Calculated properties

When MnFe2Si [Fm-3m, no. 225] is calculated with HLE17, the density of states within about 0.2 eV of the Fermi level is 1.096 states/eV per atom, the mean Fermi velocity is 2.769 10⁵ m/s, the spin polarisation near the Fermi level is -59.59 % and the largest spin moment on one atom is 2.978 μB.
We ran DFT-PBEsol on Ca2PtAuN [P4/mmm] and found that its lowest optical phonon at the zone centre (negative if imaginary) is 33.98 cm⁻¹, its resistivity from phonons at 300 K (in the basal plane) is 23.52 μΩ cm, its resistivity from phonons at 300 K (along c) is 6.285 μΩ cm, its electron-phonon coupling constant λ is 0.219 and its electrons' mean free path at 300 K is 12.78 nm.
When MoCo2 [Cmcm, no. 63] (at 10 GPa) is calculated with HISS+SOC, the density of states within about 0.2 eV of the Fermi level is 0.482 states/eV per atom.
When In4SiGeS2Te4 [Amm2, no. 38] is calculated with DFT-PBEsol, the lattice constant a is 5.910 Å, the lattice constant b is 5.904 Å, the lattice constant c is 17.62 Å, the density is 6.128 g/cm³, the mean distance to the nearest neighbour is 2.753 Å and the shortest distance from Si to its first shell of neighbours is 2.313 Å.
We ran DFT-PBEsol on InGa2Al3P6 [P-4m2] and found that its energy of formation is -0.44 eV/atom.
When LaMnSbO6 [P312, no. 149] (-1% biaxial strain in the (10-10) plane) is calculated with MACE-MPA-0 (machine-learned potential) (remark: without LO-TO splitting), the top optical phonon is 670 cm-1.
Experiment gives SiC (3-layer polytype, F-43m) a highest zone-centre phonon of 795 cm⁻¹ (Raman). When SiC [Pnnm, no. 58] is calculated with DFT (r2SCAN) (remark: without LO-TO splitting), the top optical phonon is 912 cm-1.
When CoPt8 [I4/mmm, no. 139] (at 5 GPa) is calculated with PET-OMat-S (machine-learned potential), the volume is 14.9 Å³/atom.